Simulation summary

Calculations on TiVC2 [R-3m, no. 166] with WC yield a mean atomic volume of 9 Å3/atom.
With PBE+U, we obtain for Cs2K4Ni2O5 [P4_2/mnm, no. 136] a mean atomic volume of 21 Å3/atom.
Calculations on Ru2FeNi [C2/m, no. 12] (+1.2% biaxial strain in the (001) plane) with MACE-MPA-0 (machine-learned potential) yield a mean atomic volume of 13 Å3/atom.
Calculations on CsAsF6 [R-3, no. 148] with r2SCAN yield a mean atomic volume of 17 Å3/atom.
Calculations on Al4TeSeS2 [Fmm2, no. 42] with MACE-MPA-0 (machine-learned potential) (remark: doubtful: it relaxed to a cell whose proportions differ from the given one's by over 8%) yield a mean atomic volume of 26 Å3/atom.
With PBE+D3(BJ), we obtain for Sc2Se2Te [R3m, no. 160] a mean atomic volume of 25 Å3/atom.
With PBEsol, we obtain for RuCoNiAl6 [P-3m1] (P-3m1 order with 0% unlike pairs) a mean atomic volume of 15 Å3/atom.
With PBEsol, we obtain for Ca3SeTe2 [P-6m2, no. 187] a mean atomic volume of 29 Å3/atom.
As measured, NbC (Fm-3m) has a volume of 11.16 Å³/atom (diffraction). With LDA, we obtain for rock-salt NbC a mean atomic volume of 11 Å3/atom.
Calculations on HfZr3N4 [Pm-3m] with SevenNet-0 (machine-learned potential) yield a mean atomic volume of 12 Å3/atom.
With rVV10, we obtain for GeBi3SbTe7 [P3m1] a mean atomic volume of 34 Å3/atom.
Calculations on Fe2CoNi [Cmcm, no. 63] with PBEsol yield a mean atomic volume of 11 Å3/atom.
With PBE, we obtain for CdZnS2 [F-43m, no. 216] a mean atomic volume of 23 Å3/atom.
Calculations on TaNbO5 [P2/m, no. 10] (-1% biaxial strain in the (010) plane) with PET-OMAD-S+D3(BJ) (machine-learned potential) yield a mean atomic volume of 12 Å3/atom.
With r2SCAN, we obtain for Ta2WMoP4 [Pmm2, no. 25] (+0.5% uniaxial strain along [100]) a mean atomic volume of 15 Å3/atom.
With PBEsol, we obtain for HgBe3S2Se2 [Pmm2, no. 25] (+2% biaxial strain in the (010) plane) a mean atomic volume of 19 Å3/atom.